Simulation summary

The (0 0 1) surface plane of strontianite (strontium carbonate) (No. 62) (slab thickness = 4.2 Å) was studied in PBEsol+D3(BJ) (remark: doubtful: it includes the strain energy of another functional's geometry), where its surface energy equals 0.94 J/m².

Within PET-OMat-S (machine-learned potential), the (0001) surface of K3P (P63/mmc) (10.1 Å film) is found to have a surface energy of 0.19 J/m².

Within r2SCAN, zinc-blende gallium antimonide (No. 216) is found to have a volume of 28.9 Å³ per atom.

V_Zn^{0} (site 1 of 4) in Mg3Zn4O7 (No. 160) (pure-element reservoirs, 42-atom supercell) was studied in PBEsol, where its formation energy equals 5.71 eV.

As measured, bulk ZnTiO3 (R-3) has a band gap of 3.06 eV. Within HSE06, the (0 1 0) surface plane of ZnTiO3 (zinc metatitanate) (No. 33) (slab thickness = 7.6 Å) is found to have a theoretical band gap of 4.54 eV.

Within r2SCAN, Bi substituting for Si in Ge5Si (P21) (1 in 4) (remark: doubtful: it includes the strain energy of another functional's geometry) is found to have a substitution energy of 1.37 eV.

An ultrathin sheet of Pt4SSe7 (No. 6) (layer count 1) was studied in r2SCAN (remark: doubtful: it includes the strain energy of another functional's geometry), where its formation energy equals -0.44 eV per atom.

An ultrathin sheet of In3Al2GaSe4Te2 was studied in r2SCAN, where its ionization energy equals 5.87 eV.

As measured, the (110) surface of CdTe (F-43m) has an ionisation energy of 5.79 eV (single crystal, (110) face, 1x1 surface). The (110) surface of zinc-blende CdTe (F-43m) (11.3 Å film) was studied in r2SCAN, where its ionization energy equals 5.52 eV.

An ultrathin sheet of ZrPtP2F2 (No. 6) (layer count 1) was studied in PBE+D3(BJ), where its mean distance to the nearest neighbour equals 2.151 Å and its height between the outermost atoms equals 4.405 Å.

As measured, bulk In3PAs2 (alloy, F-43m) has a band gap of 0.7 eV (0 K, transmission edge and photoluminescence). a (1 1 0)-oriented In3PAs2 surface (No. 20) (slab thickness = 17.1 Å) was studied in LDA, where its theoretical smallest direct gap equals 0.759 eV.

Within WC, a (001) slab of Fe (iron) (film thickness ~13 Å) is found to have a density of states within about 0.2 eV of the Fermi level of 1.091 states/eV per atom, a spin polarisation near the Fermi level of -5.71 % and a largest spin moment on one atom of 3.093 μB.

Within PBE, a (1 0 0)-oriented Al3N2As surface (No. 44) (slab thickness = 9.9 Å) is found to have an electron affinity of 3.80 eV.

Within PBE, Zn4TeSe3 (P-43m) is found to have a lattice constant a of 5.853 Å.

A neutral Pt vacancy in a sheet of PtS2 (36-atom cell) was studied in HSE06, where its theoretical widest gap near the Fermi level equals 1.076 eV, its theoretical gap between filled and empty levels equals 0.471 eV, its net spin moment of the cell equals 4 μB and its largest spin moment on one atom equals 0.377 μB.

Within PBEsol, Hg_Ag in AgInSe2 (silver indium selenide) (No. 129) (1 in every 8 substituted) is found to have a density of states within about 0.4 eV of the Fermi level of 0.290 states/eV per atom.

Within PET-MAD-S 1.6 (machine-learned potential), Zn5S4Se (No. 44) is found to have an elastic Debye temperature of 336.8 K.

Within PW91, the (1 1 1) surface plane of cubic diamond (carbon) (H-terminated 6.2 Å slab) is found to have an electron affinity of 1.00 eV.

The (1 1 0) surface plane of Hf (hafnium) (No. 225) (slab thickness = 4.7 Å) was studied in rSCAN, where its density of states within about 0.2 eV of the Fermi level equals 1.070 states/eV per atom.

Sn_Al (site 2 of 2) in In2AlN3 (No. 156) (1 in every 6 substituted) was studied in PET-OMat-S (machine-learned potential), where its substitution energy equals 2.90 eV.

A neutral Li interstitial in rock-salt YSb (Fm-3m) (32-atom cell) was studied in LAK, where its density of states within about 0.4 eV of the Fermi level equals 0.145 states/eV per atom.

a (1 0 0)-oriented SnSi surface (No. 51) (H-terminated 8.5 Å slab) was studied in PBE, where its work function equals 3.90 eV.

Te_Sb^{0} (site 2 of 3) in BiSb3SeTe5 (No. 8) (pure-element reservoirs, 30-atom supercell) was studied in PBE+D3(BJ), where its formation energy equals 0.83 eV.

The (001) surface of GeO2 (I41/amd) (9.1 Å film) was studied in PBE+D3(BJ) (remark: doubtful: it includes the strain energy of another functional's geometry), where its surface energy equals 1.93 J/m².